{"compound": "Zn2GeSiN4", "space_group": "I-4", "method": "EV93", "computed band gap [eV]": 2.78}
{"compound": "CsCuSi2", "space_group": "P4_2/mmc", "method": "HSE06", "computed band gap [eV]": 1.34}
{"compound": "CsPbBiF6", "space_group": "P312", "method": "HISS", "computed band gap [eV]": 5.27}
{"compound": "Al2Te5", "space_group": "Cc", "system": "on the lattice of In2Te5", "method": "DD-RSH-CAM", "computed band gap [eV]": 1.39}
{"compound": "MgCd3SeTe3", "space_group": "R3m", "method": "WC", "computed band gap [eV]": 0.69}
{"compound": "Sc2Te", "space_group": "I4/mmm", "system": "under biaxial strain of +1.5% in the (001) plane", "method": "HISS", "computed band gap [eV]": 0.00}
{"compound": "SrZn2AgGa", "space_group": "I4mm", "method": "HSEsol", "computed band gap [eV]": 0.00}
{"compound": "CdBe4S2Se3", "space_group": "Imm2", "method": "HSE06", "computed band gap [eV]": 3.13}
{"compound": "Ba3SrGa4Si4", "space_group": "P-6m2", "method": "HSE06", "computed band gap [eV]": 0.00}
{"compound": "InGa3AsSb3", "space_group": "P3m1", "method": "HISS", "computed band gap [eV]": 0.00}
{"compound": "Cs4Br2IClF4", "space_group": "Amm2", "method": "TPSS", "computed band gap [eV]": 2.78}
{"compound": "TaNbRu3", "space_group": "Cmcm", "method": "HSEsol+SOC", "computed band gap [eV]": 0.00}
{"compound": "Y2CrN", "space_group": "R-3m", "system": "(0001) biaxial strain, ε_∥ = +3%, ε_⊥ = 0", "method": "PBEsol+SOC", "computed band gap [eV]": 0.00}
{"compound": "Be2Sn2P3As", "space_group": "C2", "method": "HSE06", "computed band gap [eV]": 1.48}
{"compound": "chalcopyrite CuAlTe2", "system": "0.5 GPa", "method": "DD-r²SCANH", "computed band gap [eV]": 2.22, "lab value": "CuAlTe2 (I-42d) at ambient pressure: band gap 2.06 eV"}
{"compound": "Ti3WAu2", "space_group": "P4/mmm", "method": "HSE06", "computed band gap [eV]": 0.00}
{"compound": "Pb2Si3", "space_group": "R-3m", "method": "PBEsol", "computed band gap [eV]": 0.00}
{"compound": "ε-Ni3N", "method": "LDA", "computed band gap [eV]": 0.00}
{"compound": "AgMnO2", "space_group": "C2/m", "method": "HISS", "remark": "not the ground state", "computed band gap [eV]": 2.77, "lab value": "band gap 1.43 eV (powder, indirect optical transition)"}
{"compound": "LiAuF2", "space_group": "R-3m", "method": "PBEsol", "computed band gap [eV]": 0.90}
{"compound": "AlBN2", "space_group": "P-4m2", "system": "5 GPa", "method": "B3PW91", "computed band gap [eV]": 4.34}
{"compound": "GeSi7C8", "space_group": "F-43m", "system": "with the lattice vectors of SnSi7C8", "method": "r2SCAN", "computed band gap [eV]": 1.81}
{"compound": "Ba2CrSbSO5", "space_group": "I4mm", "method": "r2SCAN", "remark": "doubtful: the gap is so narrow that the bands may be crossed or inverted", "computed band gap [eV]": 0.13}
{"compound": "CoNi3Mn2", "space_group": "P2/m", "method": "optB88-vdW", "remark": "not the ground state", "computed band gap [eV]": 0.00}
{"compound": "Cs2Bi2O5", "space_group": "P1", "system": "-2.25% [100] uniaxial strain, lateral dimensions fixed", "method": "HSEsol", "computed band gap [eV]": 2.82}
{"compound": "antifluorite Mg2C", "system": "under biaxial strain of +2.25% in the (110) plane", "method": "B3LYP", "computed band gap [eV]": 2.02}
{"compound": "NbRhZn", "space_group": "I4mm", "method": "HSE06", "computed band gap [eV]": 0.00}
{"compound": "RbSnP", "space_group": "R3m", "system": "with the lattice vectors of KSnP", "method": "evGW0@PBEsol", "computed band gap [eV]": 1.29}
{"compound": "AlGa2N3", "space_group": "Imm2", "method": "evGW@r²SCAN", "computed band gap [eV]": 4.40, "lab value": "AlGa2N3 (alloy, P63mc): band gap 4.09 eV (film, photoluminescence peak)"}
{"compound": "PdCo8", "space_group": "I4/mmm", "method": "HISS", "computed band gap [eV]": 0.00}
{"compound": "Pt2ZnCu5", "space_group": "I4/mmm", "method": "HSE06", "computed band gap [eV]": 0.00}
{"compound": "NaLiTa2S4", "space_group": "P-3m1", "system": "under biaxial strain of -1% in the (0001) plane", "method": "DD-PBE0", "computed band gap [eV]": 1.03}